Calculated properties

We ran DFT (r2SCAN) on intermetallic MnFe3Rh4 [R-3m] and found that its volume per atom is 14 Å³ per atom.

When intermetallic Ti2Nb8Cu [I4/mmm] is calculated with DFT (r2SCAN), the volume per atom is 17 Å³ per atom.

We ran DFT (r2SCAN) on zinc bromide [I-42d] and found that its volume per atom is 30 Å³ per atom. Measurements on ZnBr2 (I41/acd) find a volume of 29.42 Å³/atom (diffraction).

When intermetallic ScRh4Ir [C2/m] is calculated with DFT (r2SCAN), the volume per atom is 15 Å³ per atom.

When strontium osmium boride (SrOsB4) [Cmmm] is calculated with DFT (r2SCAN), the volume per atom is 11 Å³ per atom.

When MgSr9Si10P20 [I-4] is calculated with r2SCAN+rVV10, the volume per atom is 22 Å³ per atom.

When Hg2Cd [P6/mmm] is calculated with DFT (r2SCAN), the volume per atom is 26 Å³ per atom.

When Pd5B2 [C2/c] is calculated with DFT (r2SCAN), the volume per atom is 12 Å³ per atom. In experiments on it, the volume is 12.29 Å³/atom (diffraction).

We ran r2SCAN+rVV10 on CaNb2O6 [C2/m] and found that its volume per atom is 14 Å³ per atom. In experiments on CaNb2O6 (Pbcn), the volume is 12.41 Å³/atom (diffraction).

When intermetallic Ca2MgCd3 [P63/mmc] is calculated with DFT (r2SCAN), the volume per atom is 25 Å³ per atom.

We ran DFT (r2SCAN) on intermetallic ZrNbZn4 [F-43m] and found that its volume per atom is 16 Å³ per atom.

When CdI2-type magnesium chloride is calculated with r2SCAN+rVV10, the volume per atom is 22 Å³ per atom. Measurements on it find a volume of 22.68 Å³/atom (diffraction).

We ran r2SCAN+rVV10 on NaPbP [P63mc] and found that its volume per atom is 26 Å³ per atom.

When RbYTe2O6 [Pnma] is calculated with DFT (r2SCAN), the volume per atom is 18 Å³ per atom. Experiment gives RbYTe2O6 (Pnma) a volume of 17.90 Å³/atom (298 K, diffraction).

We ran vdW-DF3-opt2 on ZrTeI [P3m1] and found that its volume per atom is 30 Å³ per atom.

When barium strontium titanium oxide (BaSrTiO4) [I4mm] is calculated with hybrid DFT (HSE06), the volume per atom is 14 Å³ per atom.

We ran DFT (r2SCAN) on silver iridium sulfide (AgIrS2) [R3m] and found that its volume per atom is 18 Å³ per atom.

When Li5AgSi2 [P-4m2] is calculated with DFT (r2SCAN), the volume per atom is 14 Å³ per atom.

When CuKP2Se5 [P21/c] is calculated with r2SCAN+rVV10, the volume per atom is 25 Å³ per atom.

We ran DFT (r2SCAN) on InZr2N MAX phase and found that its volume per atom is 17 Å³ per atom.

When lithium orthotitanate [Cmcm] is calculated with r2SCAN+rVV10, the volume per atom is 10 Å³ per atom.

When lithium cobalt selenide (LiCo2Se4) [P-3m1] is calculated with DFT-PBE, the volume per atom is 17 Å³ per atom.

When Cs2TaO3F [I4mm] is calculated with r2SCAN+rVV10, the volume per atom is 18 Å³ per atom.

We ran DFT (r2SCAN) on CaPtN [P42/mmc] and found that its volume per atom is 17 Å³ per atom.

When HfAsI [P3m1] is calculated with r2SCAN+D4, the volume per atom is 29 Å³ per atom.

When WCrP2 [P-6m2] is calculated with DFT (r2SCAN), the volume per atom is 14 Å³ per atom.

When Li2Si6O13 [C2] is calculated with r2SCAN+rVV10, the volume per atom is 13 Å³ per atom.

When rhodium indium lead selenide (Rh3InPbSe2) [R-3m] is calculated with DFT (r2SCAN), the volume per atom is 19 Å³ per atom.

We ran r2SCAN+rVV10 on GeBrCl [Pnma] and found that its volume per atom is 27 Å³ per atom.

We ran vdW-DF3-opt2 on Sc2CCl2 [R-3m] and found that its volume per atom is 18 Å³ per atom.

When strontium calcium cadmium oxide (SrCaCdO3) [C2/m] is calculated with hybrid DFT (HSE06), the volume per atom is 15 Å³ per atom.

We ran DFT (r2SCAN) on TaLiOF4 [C2] and found that its volume per atom is 13 Å³ per atom.